{"compound": "GeZrO4", "space_group": "R-3m", "method": "HSE06@PBE", "theoretical smallest direct gap [eV]": 3.641}
{"compound": "rhombohedral CaCdC2O6", "space_group": "No. 148", "method": "LDA", "theoretical smallest direct gap [eV]": 4.244}
{"compound": "orthorhombic Pt3ZnO6", "space_group": "No. 65", "method": "PBEsol", "theoretical smallest direct gap [eV]": 0.346}
{"compound": "tetragonal SnSiO4", "space_group": "No. 82", "system": "+1% (110) biaxial strain, out-of-plane dimension fixed", "method": "HSE06@PBE", "theoretical smallest direct gap [eV]": 5.309}
{"compound": "cubic NaCl", "space_group": "No. 225", "system": "in the unit cell of NaBr", "experiment": "unstrained NaCl (NaCl structure, Fm-3m): band gap = 8.5 eV (approximate value)", "method": "PBE+D3(BJ)", "theoretical smallest direct gap [eV]": 4.622}
{"compound": "hexagonal AlB3N4", "space_group": "No. 187", "system": "at 2 gigapascals", "method": "GW (G0W0 from PBEsol)", "theoretical smallest direct gap [eV]": 4.067}
{"compound": "tetragonal CsBiTi2O6", "space_group": "No. 123", "method": "HSE03", "theoretical smallest direct gap [eV]": 2.959}
{"compound": "cubic Mg3CdTe4", "space_group": "No. 215", "experiment": "Mg3CdTe4 (alloy, F-43m): band gap = 2.8 eV (film)", "method": "revPBE+D3(BJ)", "theoretical smallest direct gap [eV]": 2.241}
{"compound": "GaNbO4", "space_group": "P21/c", "system": "on the lattice of AlNbO4", "method": "HSE06@PBE", "theoretical smallest direct gap [eV]": 4.204}
{"compound": "tetragonal Ba2ZrSnO6", "space_group": "No. 123", "system": "+3% strain applied along the [001] axis", "experiment": "unstrained BaZr0.5Sn0.5O3 (alloy, Pm-3m): band gap = 4.2 eV (UV-vis diffuse reflectance at room temperature)", "method": "LDA", "theoretical smallest direct gap [eV]": 2.250}
{"compound": "trigonal Zn6SSe3Te2", "space_group": "No. 156", "method": "HSEsol", "theoretical smallest direct gap [eV]": 1.289}
{"compound": "rhombohedral SnBiSbTe4", "space_group": "No. 160", "method": "PBEsol", "remark": "doubtful: the gap is so narrow that the bands may be crossed or inverted", "theoretical smallest direct gap [eV]": 0.043}
{"compound": "monoclinic MgZrO3", "space_group": "No. 8", "method": "PBE", "theoretical smallest direct gap [eV]": 3.067}
{"compound": "ZnIn2S4", "system": "2D sheet, under an in-plane biaxial strain of -1.2%", "method": "HSE06+D3(BJ)", "theoretical smallest direct gap [eV]": 0.153}
{"compound": "rhombohedral GaP", "space_group": "No. 166", "system": "biaxially strained by +0.75% in the (0001) plane", "experiment": "unstrained GaP (F-43m): smallest direct gap = 2.89 eV", "method": "GW (G0W0 from PBE)", "theoretical smallest direct gap [eV]": 1.819}
{"compound": "Sr2ZrSnO6", "space_group": "I4/m", "system": "-0.8% uniaxial strain along [001]", "method": "PBEsol", "theoretical smallest direct gap [eV]": 4.134}
{"compound": "cubic perovskite YAlO3", "method": "r2SCAN", "theoretical smallest direct gap [eV]": 4.024}
{"compound": "trigonal HgCdSe2", "space_group": "No. 156", "system": "at 4 gigapascals", "method": "HSE06", "theoretical smallest direct gap [eV]": 0.339}
{"compound": "ZrO2", "space_group": "P42/nmc", "system": "+3% shear strain between [001] and [100]", "experiment": "ZrO2 (tetragonal, P42/nmc): smallest direct gap = 5.87 eV (film, nanostructure, 5 nm layers in Al2O3 nanolaminate, Al2O3 absorption subtracted, optical transmission and reflection)", "method": "HSE06@PBE", "theoretical smallest direct gap [eV]": 6.160}
{"compound": "PbCl2-type BaI2", "method": "HSE06@PBE", "theoretical smallest direct gap [eV]": 4.415}
{"compound": "rhombohedral CdZnAsI", "space_group": "No. 160", "method": "r²SCAN0", "theoretical smallest direct gap [eV]": 1.399}
{"compound": "cubic K2AgSbF6", "space_group": "No. 225", "method": "AM05", "theoretical smallest direct gap [eV]": 2.809}
{"compound": "Na2ZnS2", "space_group": "P21/c", "method": "HSE06@PBE", "theoretical smallest direct gap [eV]": 3.307}
{"compound": "Mg2SiO4", "space_group": "I4/mmm", "experiment": "Mg2SiO4 (forsterite, Pnma): band gap = 8.8 eV", "method": "GLLB-SC", "theoretical smallest direct gap [eV]": 7.613}
{"compound": "monoclinic Ag2TaNbO6", "space_group": "No. 5", "method": "LDA", "remark": "doubtful: the cells may differ in a second way, such as a distortion that only some of them made, so their differences needn't come from the stated change", "theoretical smallest direct gap [eV]": 1.500}
{"compound": "monoclinic Ge2Bi2STe4", "space_group": "No. 8", "method": "r2SCAN", "theoretical smallest direct gap [eV]": 0.365}
{"compound": "cubic CsPbBr3", "space_group": "No. 221", "system": "sheared by +2.25% between the [001] and [110] axes", "method": "HSEsol", "theoretical smallest direct gap [eV]": 2.340}
{"compound": "monoclinic Sn2Ge2Se3Te", "space_group": "No. 6", "method": "HSE06", "theoretical smallest direct gap [eV]": 0.979}
{"compound": "wurtzite MgS", "space_group": "No. 186", "method": "WC", "theoretical smallest direct gap [eV]": 3.208}
{"compound": "cubic Na3PSe4", "method": "GW (G0W0 from PBE)", "theoretical smallest direct gap [eV]": 2.357}
{"compound": "B2 CsCl", "system": "at 1.5 gigapascals", "experiment": "CsCl (Pm-3m) at ambient pressure: band gap = 8.3 eV", "method": "HSE06@PBE", "theoretical smallest direct gap [eV]": 6.542}
{"compound": "Pb2HfSnO6", "space_group": "I4mm", "system": "at 4 GPa", "method": "LDA", "theoretical smallest direct gap [eV]": 2.632}